Computed values

According to HSE06, 87R-SiC (-1.2% (11-20) biaxial strain) has a volume of 10.1 Å³/atom. When unstrained SiC (R3m) is measured, the volume is 10.34 Å³/atom (diffraction).